DFT results

Within HSE, hexagonal Au1 Lu1 O2 (P63/mmc) is found to have a calculated band gap of 3.5 eV. Within GW (G₀W₀@r2SCAN), hexagonal Ag1 P2 Rb5 (P63/mmc) (start: r²SCAN) is found to have a calculated band gap of 1.1 eV. Within r²SCAN, inverse spinel nickel gallate (P4122) is found to have a calculated band gap of 1.8 eV. As measured, NiGa2O4 (alloy, Fd-3m) has a band gap of 3.8 eV (film, spectroscopic ellipsometry). monoclinic Al1 Ca1 Li1 N2 (P21/c) was studied in HSE, where its calculated band gap equals 4.0 eV. Within HSE06+D3, tetragonal As1 Be1 K1 (P4/nmm) is found to have a calculated band gap of 1.6 eV. Within HSE, CaLaAlGeN4 (P21) is found to have a calculated band gap of 4.1 eV. Within HSE, Zr2GeO6 (C2/c) is found to have a calculated band gap of 5.5 eV. GaCl2F (P63/m) was studied in HSE, where its calculated band gap equals 5.4 eV. Within HSE, BaLaH3O (P21/m) is found to have a calculated band gap of 3.8 eV. Within HSE, rhombohedral ordered In0.5Al0.5GeSe (R3m) is found to have a calculated band gap of 1.3 eV. Within r²SCAN, hexagonal Li1 N1 O2 Ti2 (P63/mmc) is found to have a calculated band gap of 0.0 eV. Within r²SCAN, monoclinic O8 Sr3 Ta2 (C2/c) is found to have a calculated band gap of 4.5 eV.